Compound  Space group  System  Method  Bulk elastic modulus [GPa]  experiment
tetragonal Zr₅H₈ (zirconium hydride)  I4/m  -  DFT-r2SCAN  134  -
pyrochlore yttrium iridate  -  no spin  DFT-r2SCAN  218  -
orthorhombic MgGaF₅ (magnesium gallium fluoride)  C222₁  -  DFT-r2SCAN  89  -
orthorhombic ZrCoGe₂ (zirconium cobalt germanide)  Pbam  -  DFT-r2SCAN  143  -
tetragonal CaPbSe₂ (calcium lead selenide)  P4/mmm  -  r2SCAN+rVV10  54  -
triclinic Ba₃Ni₆V₂O₈(AsO₄)₄  P1  -  DFT-r2SCAN  71  -
tetragonal intermetallic TiVCu  P4/nmm  -  DFT-r2SCAN  128  -
monoclinic CsGd₂CuTe₄ (cesium gadolinium copper telluride)  C2/m  -  DFT-r2SCAN  28  -
tetragonal intermetallic TiFePt₂  P4/mmm  -  DFT-r2SCAN  210  -
antiperovskite Ce₃AlN  -  -  DFT-r2SCAN  62  -
rhombohedral intermetallic Cr₃Al  R3̄m  -  DFT-r2SCAN  112  -
tetragonal intermetallic Ti₃Pd₂  P4/mmm  -  DFT-r2SCAN  152  -
stannite-type Cu₂CdSiTe₄  -  -  r2SCAN+rVV10  57  -
rhombohedral MgNi₄O₈ (magnesium nickel oxide)  R3̄m  -  r2SCAN+U  127  -
triclinic Mg₃FeO₆ (magnesium iron oxide)  P1  -  DFT-r2SCAN  137  -
Rb6O2Te  Fm-3m  -  DFT-r2SCAN  17  -
hexagonal lithium peroxide  P6₃/mmc  -  DFT-r2SCAN  81  bulk modulus = 94.77 GPa (powder, synchrotron XRD in a diamond anvil cell to 57 GPa)
cubic Y₃ScO₆ (yttrium scandium oxide)  Ia3̄  -  DFT-r2SCAN  154  -
Sc3Ti5N8  R-3m  -  DFT-r2SCAN  264  -
monoclinic intermetallic Cu₁₃Ga₂  C2/m  -  DFT-r2SCAN  155  -
cubic antimony trioxide  Fd3̄m  -  DFT-r2SCAN  17  bulk modulus = 20 GPa (powder, X-ray diffraction in a diamond anvil cell)
tetragonal BeCdGe₂P₄  I4̄  -  DFT-r2SCAN  82  -
rhombohedral LiYS₂ (lithium yttrium sulfide)  R3̄m  -  DFT-r2SCAN  51  -
rhombohedral Y₂SeS  R3m  -  DFT-r2SCAN  89  -